Formula & Symmetry & Theory & Result & lab value \\
\hline
C18H24CuN2O12 & P-1 & r2SCAN+rVV10 & V_zz at the N nucleus 2.17 ×10²¹ V/m²; η_Q(N) 0.95; N quadrupolar coupling constant C_Q (absolute value) 1.07 MHz; frequency of the uppermost N NQR line 1.06 MHz; V_zz at the Cu nucleus -12.3 ×10²¹ V/m²; η_Q(Cu) 0.16 & - \\
barium gold phosphide Ba8AuP5 & I-4 & r2SCAN+rVV10 shifted to the HSE06 gap & computed absorption edge offset above E_g 0.08 eV; direct optical absorption onset E_onset at 10 μm⁻¹ 1.72 eV; α_direct at λ = 589 nm 31 per μm; photovoltaic efficiency limit of a 0.5 μm film from direct optical transitions 29.1 % & - \\
C6H6N4O2 & P-1 & r2SCAN+rVV10 & C45 5.9 GPa; C46 2.2 GPa; C56 5.3 GPa & - \\
Cr-Fe-Ru compound CrFeRu2 & P4/mmm & r²SCAN & L* (CIELAB colour) 84; redness (a*) 1; yellowness (b*) -2; CIE 1976 a,b chroma 2 & - \\
RaMg2(AsO4)2 & R-3 & r²SCAN & number of electrons in occupied 4s states per As atom 0.5; occupied As 4s band centre relative to the VBM -8.01 eV; number of electrons in occupied 4p states per As atom 1.2; occupied As 4p band centre relative to the VBM -4.38 eV; number of electrons in occupied 2p states per O atom 5.1; occupied O 2p band centre relative to the VBM -2.04 eV & - \\
potassium lithium scandium iodide KLi2ScI6 & R3 & r2SCAN+rVV10 & number of electrons in occupied 3p states per K atom 6.0; occupied K 3p band centre relative to the VBM -12.66 eV; number of electrons in occupied 3d states per Sc atom 1.6; number of electrons in occupied 5p states per I atom 5.5; occupied I 5p band centre relative to the VBM -1.30 eV & - \\
Sr2InAs2 & Cmc21 & r2SCAN+rVV10 & E_form -1.01 eV atom⁻¹ & - \\
niobium selenide Nb2Se9 & C2/c & r2SCAN+rVV10 & CBM effective mass 0.92 m₀ & - \\
Cs2TlTa6Cl18 & R-3 & r2SCAN+rVV10 & V_zz at the Cs nucleus 5.89 ×10²¹ V/m²; η_Q(Cs) 0.00; Cs quadrupolar coupling constant C_Q (absolute value) 0.488 MHz; frequency of the uppermost Cs NQR line 0.105 MHz; V_zz at the Tl nucleus -1.31 ×10²¹ V/m²; η_Q(Tl) 0.00 & - \\
Ba-Cu-Zn compound Ba2CuZn7 & P-4m2 & r²SCAN & E_form -0.16 eV atom⁻¹ & - \\
InTaO4 & I41md & r2SCAN with spin–orbit coupling & electronic band gap at the r2SCAN+SOC level 3.29 eV & - \\
cobalt plutonium bromide Co2PuBr8 & C2/m & r2SCAN+U+rVV10 & E_form -0.99 eV atom⁻¹ & - \\
sodium cerium plutonium sulfide Na3CePu2S6 & C2/m & r²SCAN & mass per unit volume 5.08 g/cm^3 & - \\
sodium strontium tantalum sulfide NaSr3TaS6 & R-3c & r²SCAN & computed VBM–CBM gap 1.64 eV & - \\
LaHf2Co2 & I4/mmm & r²SCAN & E_form -0.08 eV atom⁻¹ & - \\
nickel tantalum oxide NiTaO4 & P2/c & r2SCAN+U & CBM effective mass 0.86 m₀ & - \\
lithium chloride LiCl5 & Cm & r2SCAN+rVV10 & mean atoms-in-molecules (AIM) charge on Li 0.90 e; mean atoms-in-molecules (AIM) charge on Cl -0.18 e & - \\
PtAsO4 & I41md & r²SCAN & optical reflectivity R at 450 nm 19 %; optical reflectivity R at 550 nm 36 %; optical reflectivity R at 633 nm 33 %; optical reflectivity R at 650 nm 32 % & - \\
magnesium cobalt bromide Mg2CoBr6 & P-31m & r2SCAN+U+rVV10 & hull distance 3 meV/atom; mass per unit volume 4.18 g/cm^3 & - \\
La-Pd-Au compound La3Pd7Au2 & R-3m & r²SCAN & shear modulus 33.1 GPa; Young's modulus (Y) 91.0 GPa; negative ratio of transverse to axial strain 0.38; mass per unit volume 10.9 g/cm^3; bulk modulus B 122 GPa; universal elastic anisotropy index 1.0 & - \\
lanthanum titanium oxide La2Ti3O9 & I23 & r²SCAN & volume 13.3 Å³/atom & - \\
Cs3ZrOF5 & I4mm & r2SCAN shifted to the HSE06 gap & direct optical absorption onset E_onset at 1 μm⁻¹ 6.67 eV; computed absorption edge offset above E_g 0.66 eV; direct optical absorption onset E_onset at 10 μm⁻¹ 7.44 eV; α_direct at λ = 589 nm 0.00 per μm; photovoltaic efficiency limit of a 0.5 μm film from direct optical transitions 0.0 % & - \\
La2Pd4Zn3Sn & P-4m2 & r²SCAN & interband ε_2 at 0.5 eV 71; interband ε_2 at 0.75 eV 48; interband ε_2 at 1 eV 46; interband ε_2 at 1.25 eV 28; interband ε_2 at 1.5 eV 21; interband ε_2 at 2 eV 14 & - \\
sodium cadmium sulfate & C2/c & r²SCAN & number of electrons in occupied 4d states per Cd atom 10; occupied Cd 4d band centre relative to the VBM -5.98 eV; number of electrons in occupied 3p states per S atom 1.2; occupied S 3p band centre relative to the VBM -6.02 eV; number of electrons in occupied 2p states per O atom 5.0; occupied O 2p band centre relative to the VBM -2.79 eV & - \\
Mg2SiO4 & Fddd & r²SCAN & V_zz at the Mg nucleus -3.07 ×10²¹ V/m²; η_Q(Mg) 0.06; Mg quadrupolar coupling constant C_Q (absolute value) 14.8 MHz; frequency of the uppermost Mg NQR line 4.43 MHz; V_zz at the Si nucleus 2.00 ×10²¹ V/m²; η_Q(Si) 0.99 & Mg2SiO4 (Pnma): quadrupole coupling 4.996 MHz (for Mg, for ²⁵Mg, the larger of two sites' couplings, by nuclear magnetic resonance, on a single crystal) \\
strontium metasilicate & Pna21 & r²SCAN & Pugh's ductility index (B/G) 2.84; speed of sound (longitudinal) 5.39 km s⁻¹; transverse elastic wave velocity v_t 2.64 km s⁻¹; Debye sound velocity v_D 2.96 km s⁻¹; T_D 342 K; theoretical minimum κ_L 0.89 W/m·K & - \\
HoNiB4 & I4/mmm & r²SCAN & partial DOS of Ho 5d states at E_F per eV and Ho atom 0.41; partial DOS of Ni 3d states at E_F per eV and Ni atom 0.62; partial DOS of B 2p states at E_F per eV and B atom 0.13 & - \\
rubidium lithium copper fluoride Rb4LiCu3F12 & I4/mmm & r²SCAN & CBM effective mass 0.76 m₀ & - \\
La6In5Sn & Cmmm & r²SCAN & volume-normalized absorption cross section of a small nanosphere in water (400–700 nm) 19 μm²/μm³; volume-normalized absorption cross section of a small nanosphere in water (700–1350 nm) 4.0 μm²/μm³ & - \\
Tl-1212 TlSr2CaCu2O7 & - & r²SCAN & E_form -1.88 eV atom⁻¹ & - \\
Th5Sn3 & P63/mcm & r²SCAN & interband ε_2 at 3 eV 13; interband ε_2 at 5 eV 7.0 & - \\
La-Pd-Sn compound La2PdSn3 & Cm & r²SCAN & volume 26.8 Å³/atom & - \\